Calculated properties

AgAl2Cu4Ni in R3m, ε_[11-20] = -1.6%, uniaxial; EAM (force field); volume per atom: 14 Å³/atom
Sc2BN3 in I4/mmm; PET-MAD-S 1.6 (machine-learned potential) (remark: without LO-TO splitting); highest phonon wavenumber at q = 0 (without LO–TO splitting): 1083 cm^-1
Si2N2O in Cmc21; PBEsol+D3(BJ); electron effective mass m*: 0.46 mₑ
Ag5SnPbO6 in P312, -2.25% uniaxial strain along [11-20], other dimensions held; r2SCAN meta-GGA; density of states within about 0.4 eV of the Fermi energy: 0.117 states/eV per atom
CsLi3O2 in P-3m1; DFT (PBE); lowest ω_opt(Γ) (< 0 if imaginary): -46.44 cm^-1
Be2CLi2Te in P4mm, under an applied pressure of 10 GPa; PBEsol+D3; computed E_gap: 0.0 eV
NbO4Ti in P4/mmm; SCAN; computed E_gap: 0.0 eV
layered Li2MnO3; DFT-LDA; shortest bond length from Mn to its first coordination sphere: 1.873 angstrom; longest Mn–X distance (X = first-shell neighbor): 1.886 angstrom
W3GeSi5 in Cm; AM05; volume per atom: 14 Å³/atom
SnGe3O8 in Cmmm; DFT (PBE); volume per atom: 11 Å³/atom
Cr2CuS4Sc in P4/mmm, under an applied pressure of 2.5 GPa; DFT-LDA; maximum atom-resolved spin moment: 0.001 μ_B
ordered Ga0.5Al0.5N in P3m1, ordered, space group P3m1, 17% unlike pairs; DFT (PBE) (remark: doubtful: it includes the strain energy of another functional's geometry); enthalpy of formation: -1.1 eV/atom
wurtzite BN, ε_[0001] = -1.5%, uniaxial; non-SCC DFTB (tight binding); volume per atom: 6 Å³/atom; vs measured: unstrained BN (F-43m): volume = 5.91 Å³/atom (diffraction)
LaNbO6Pb2 in Pmm2, ε_[001] = -3%, uniaxial; r2SCAN meta-GGA; volume per atom: 17 Å³/atom
AlNaSi in P4/nmm, ε_[001] = +1.5%, uniaxial; r2SCAN meta-GGA; lowest ω_opt(Γ) (< 0 if imaginary): 109.9 cm^-1
CdLiP in F-43m, cell parameters taken from LiZnP; DFT (PBEsol); computed E_gap: 1.0 eV; vs measured: unstrained CdLiP (half-Heusler, F-43m): band gap = 1.3 eV